DFT results

DFT-HSE06 gives A-type Lu<sub>2</sub>O<sub>3</sub> (P-3m1) a C44 of 88.33 GPa, a Poisson's ratio (Voigt–Reuss–Hill average) of 0.368, a speed of sound (longitudinal, polycrystalline) of 4.658 km/s, an isotropic aggregate V<sub>S</sub> of 2.128 km/s and a Θ<sub>D</sub> (elastic) of 305.3 K. Experiment gives Lu2O3 (Ia-3) a Poisson's ratio of 0.287 (polycrystal, 95.7% dense, 293 K, sonic resonance). Experiment gives Lu2O3 (Mn2O3 type, Ia-3) a longitudinal speed of sound of 5.073 km/s (polycrystal, 293 K, 96% dense, resonance), a transverse speed of sound of 2.772 km/s (polycrystal, 293 K, 96% dense, resonance) and a Debye temperature of 376.1 K (polycrystal, 293 K, from elastic constants, 96% dense).
PET-OMat-S (machine-learned potential) predicts that tetragonal intermetallic Ti<sub>2</sub>CrRh (P4/mmm) has a C44 of 61.24 GPa, a Poisson's ratio (Voigt–Reuss–Hill average) of 0.322, a speed of sound (longitudinal, polycrystalline) of 5.922 km/s, an isotropic aggregate V<sub>S</sub> of 3.037 km/s and a Θ<sub>D</sub> (elastic) of 416.8 K.